Crystal	Symmetry	measured	Functional	Remark	Result
Ca₂CuAl₂	Immm, No. 71	-	r2SCAN	-	single-crystal elastic constant C11 119 GPa; single-crystal elastic constant C12 28.3 GPa; single-crystal elastic constant C13 14.0 GPa; single-crystal elastic constant C22 91.2 GPa; single-crystal elastic constant C23 21.2 GPa; single-crystal elastic constant C33 105 GPa
KScSiS₄	P2₁, No. 4	-	r2SCAN	-	average volume per atom 23.3 A^3/atom
MoP₄	C2/c, No. 15	-	r2SCAN	-	Bader partial charge averaged over Mo sites 0.84 e; Bader partial charge averaged over P sites -0.21 e
Mn₂PtZn	F-43m, No. 216	-	r2SCAN	-	total DOS at the Fermi energy calculated with SOC 0.57 per eV per atom; SOC-corrected cohesive energy 3.70 eV per atom
La4Bi2PSe	P2/m	-	r2SCAN+rVV10	-	absorption cross section per unit volume of a small sphere in water from 400 to 700 nm 11 μm²/μm³; absorption cross section per unit volume of a small sphere in water from 700 to 1350 nm 4.7 μm²/μm³
Ba₂Mg₄GaSi₃	P-4m2, No. 115	-	r2SCAN	-	calculated density 3.55 g cm⁻³
Cs₅BiF₂	Cmcm, No. 63	-	r2SCAN+rVV10	-	average volume per atom 41.0 A^3/atom
Rb₂Hg₃Cl₈	C2/m, No. 12	-	r2SCAN+rVV10	-	energy separation ΔE to the next valence band 0.11 eV
Pd₃Zn₈	C2/m, No. 12	-	r2SCAN	-	single-crystal elastic constant C46 -16.1 GPa
SrLa₃Al₈	R3m, No. 160	-	r2SCAN	-	spectral width of the indefinite-permittivity range 0.00 eV; mean imaginary part of the interband dielectric function from 800 to 2500 nm 51
K₂Pt(CN)₄Cl₂	P2₁/c, No. 14	-	r2SCAN	-	average electron effective mass 3.00 mₑ
CeAm2TaO6	P21/c	-	r2SCAN+U	One compound that might be among its lowest competing phases, Ce5Am11O24 (structure by analogy, space group P1, with 40 atoms in its primitive cell), went uncalculated, so the energy above the hull may be too low	energy above the ground-state hull 22 meV atom⁻¹
SnGe2S6	C2/c	-	r2SCAN+rVV10	-	heat of formation -0.37 eV per atom
LaZnGa6	P4/mmm	-	r2SCAN	metallic, and in good metals electrons carry most of the heat	electron thermal conductivity k_e at 300 K (WF law) 44 W/mK; K/G 2.48; longitudinal wave velocity 4.09 km/s; S-wave velocity V_S 2.10 km/s; average acoustic velocity 2.35 km/s; Debye temperature θ_D 260 K; minimal lattice thermal conductivity (k_min) 0.64 W/mK
Zr₃RhPt₂ZnAl₂	Amm2, No. 38	-	r2SCAN	-	Zr 4d PDOS at E_F (states/eV/Zr atom) 0.84; Rh 4d PDOS at E_F (states/eV/Rh atom) 0.44; Pt 5d PDOS at E_F (states/eV/Pt atom) 0.19; Zn 3d PDOS at E_F (states/eV/Zn atom) 0.010; Al 3p PDOS at E_F (states/eV/Al atom) 0.49
YTa2Fe9	R-3m	-	r2SCAN	-	magnetisation μ_0M 1.28 T; DOS spin polarization at E_F 8 %
C₄H₇CdIN₂OS₂	P2₁/c, No. 14	-	r2SCAN+rVV10	-	single-crystal elastic constant C46 0.1 GPa
Lu2CAt2	P-3m1	-	r2SCAN+rVV10	-	energy separation ΔE to the next valence band 0.00 eV
Ta₂Ni₂Zn	P4/mbm, No. 127	-	r2SCAN	-	heat of formation -0.17 eV per atom
TiCuSn	P6₃/mmc, No. 194	-	r2SCAN	-	reflectance at 450 nm 45 %; reflectance at 550 nm 41 %; reflectance at 633 nm 44 %; reflectance at 650 nm 44 %
LiCrSnS4	Imma	-	r2SCAN shifted to the HSE06 gap	-	n_a(589 nm) 3.00; refractive index n along [010] at λ = 589 nm 2.91; n (E ∥ c, λ = 589 nm) 2.99
Li₃Mn₂TiSe₆	C2/m, No. 12	-	r2SCAN	-	Mn 3d electron count per atom (filled states) 5.3; centroid of the occupied Mn 3d PDOS (E_F = 0) -3.29 eV; Ti 3d electron count per atom (filled states) 2.6; centroid of the occupied Ti 3d PDOS (E_F = 0) -3.04 eV; Se 4p electron count per atom (filled states) 4.9; centroid of the occupied Se 4p PDOS (E_F = 0) -2.96 eV
TlAgSbBr₆	P-31c, No. 163	-	r2SCAN+rVV10	-	average volume per atom 32.2 A^3/atom
MgPd8	I4/mmm	-	r2SCAN	-	ħω_p (intraband, unscreened) 5.54 eV; minimum unscreened plasma energy over polarizations 5.46 eV; position of the lowest plasmon resonance 7.45 eV; Q_LSP (−ε′/ε″) at 633 nm 0.74; solar absorptance of an opaque sample 28 %; daylight transmission at 10 nm thickness 24 %
Sr₂PdGa₇	P-4m2, No. 115	-	r2SCAN	-	ρλ along the worst axis 33.0 ×10⁻¹⁶ Ω m²
Cd2TeS	R3m	-	r2SCAN+rVV10 shifted to the HSE06 gap	-	ordinary index n_o at 589 nm (E ⊥ c) 2.63; n (E ∥ c, λ = 589 nm) 2.77
TiRh3Zn2	P4/mmm	-	r2SCAN	-	absorption cross section per unit volume of a small sphere in water from 400 to 700 nm 11 μm²/μm³; absorption cross section per unit volume of a small sphere in water from 700 to 1350 nm 5.2 μm²/μm³
In	Fmmm, No. 69	In (I4/mmm): quadrupole coupling 45.24 MHz (for In, for ¹¹⁵In, at 4.2 K, by nuclear quadrupole resonance, on a polycrystal)	r2SCAN	-	principal EFG component V_zz at the In site 1.92 ×10²¹ V/m²; EFG asymmetry (In) 0.10; unsigned quadrupole coupling constant (QCC) of In 35.8 MHz; highest In NQR frequency 5.96 MHz
V₄SiTe₄S₄	F-43m, No. 216	-	r2SCAN	-	principal EFG component V_zz at the V site -2.39 ×10²¹ V/m²; EFG asymmetry (V) 0.27; unsigned quadrupole coupling constant (QCC) of V 3.00 MHz; highest V NQR frequency 0.638 MHz; principal EFG component V_zz at the Si site 0.058 ×10²¹ V/m²; EFG asymmetry (Si) 0.00
In2SbP	Cm	-	r2SCAN+rVV10	-	DOS effective mass m_d* of the conduction band 0.036 mₑ; effective density of states in the conduction band at 300 K 1.7e+17 cm^-3; energy separation to the next conduction band 0.54 eV; hole mass 0.20 mₑ; valence band DOS mass 0.50 mₑ; N_V (300 K) 8.9e+18 cm^-3
Ni4Zn3	R-3	-	r2SCAN	elastically unstable	calculated density 8.98 g cm⁻³
La₈SnSb₃Te₄	R-3m, No. 166	-	r2SCAN+rVV10	-	reflectance at 450 nm 32 %; reflectance at 550 nm 34 %; reflectance at 633 nm 30 %; reflectance at 650 nm 30 %